lithium oxide (Li$_{2}$O) (P4$_{2}$/mnm), -3.6% equibiaxial strain in (110)
functional: TASK
calculated energy band gap: 5.44 eV
measured: unstrained Li2O (Fm-3m): band gap = 8.0 eV

rock-salt CdO, -0.8% equibiaxial strain in (001)
functional: HISS
wavenumber of the lowest-lying optical phonon at the Brillouin zone centre (negative if imaginary): 230.6 1/cm